Simulation summary

crystal	symmetry	system	measured	method	volume [Å³ per atom]
omega-phase Ti	-	-1.2% axial strain in the [11̄00] direction	unstrained Ti (P63/mmc): volume 17.64 Å³/atom (diffraction)	DFT (r2SCAN)	17
Sn₂NiAuPd	P3m1, no. 156	-	-	BLYP	21
Nb₂SeS	Pmm2, no. 25	-	-	rev-vdW-DF2	17
Al₄GaBN₆	Cm, no. 8	-	-	rMS-RPBEl	10
Y2HfZrN2O4	C2	-	-	MACE-MPA-0+D3(BJ) (machine-learned potential)	13
Pd₃Co	P4/mmm, no. 123	-	-	CHGNet 0.3.0 (machine-learned potential)	14
LiCeS2	R-3m	-	-	DFT (r2SCAN)	23
SnHg₂SiSb₄	I4̄, no. 82	-	-	DFT (LDA)	31
AlGa₅P₆	C222, no. 21	-	-	hybrid DFT (HSE06)	20
stannite HgCu₂SiTe₄	-	-	-	DFT-PBEsol	27
ZnHgSSe	P3m1, no. 156	-	-	DFT-PBEsol	24
Cr₃C	Immm, no. 71	-	-	HSEsol	10